| formula | space group | system | expt. | theory | average volume per atom [Å3/atom] |
|---|---|---|---|---|---|
| Ti2PtPdSi4 | Pm | at 7.5 GPa | - | r2SCAN meta-GGA | 14.1 |
| GaW3N | Pm-3m, cubic | - | - | PET-OMat-S (machine-learned potential) | 14.0 |
| AlSc2LaO6 | Pmn21, orthorhombic | - | - | DFT (PBEsol) | 11.8 |
| ordered Ga0.5Al0.5Se0.5S0.5 | P3m1, trigonal | +2.4% equibiaxial strain in (0001) | - | MACE-MPA-0+D3(BJ) (machine-learned potential) | 23.8 |
| NbRuBa2O6 | P4/mmm, tetragonal | +1.5% equibiaxial strain in (110) | - | DFT-LDA | 13.0 |
| MgScAgTl | F-43m | - | - | r2SCAN meta-GGA | 20.6 |
| Ni3PtGe4 | Pm, monoclinic | +0.75% equibiaxial strain in (100) | - | MACE-MPA-0 (machine-learned potential) | 14.7 |
| AlBN2 | P-6m2, hexagonal | at a pressure of 4.5 GPa | - | PET-MAD-S 1.6+D3(BJ) (machine-learned potential) | 11.2 |
| ordered Ba0.5Ca0.5TiO3 | P4/mmm, tetragonal | - | - | rigid-ion Morse (force field) | 12.1 |
| ZrTi3N4 | C2/m | -1.5% uniaxial strain along [001] | - | GFN1-xTB (tight binding) | 9.3 |
| Ga4AlAs5 | I-4 | -0.8% biaxial strain in the (001) plane | - | PET-OMat-S (machine-learned potential) | 23.5 |
| Li3As | Fm-3m, cubic | - | Li3As (P63/mmc): volume 16.27 Å³/atom (diffraction) | optB88-vdW | 14.3 |
| AlCu7 | R-3m, rhombohedral | - | - | DFT (PBEsol) | 11.8 |
| Pt2Ni2SiGe3 | Pm | - | - | DFT (PBEsol) | 14.4 |
| NiCo4Fe5 | Cmmm, orthorhombic | +1.6% equibiaxial strain in (001) | - | DFT (PBEsol) | 11.0 |
| NbSiC2 | R3m | - | - | PET-OMat-S (machine-learned potential) | 12.5 |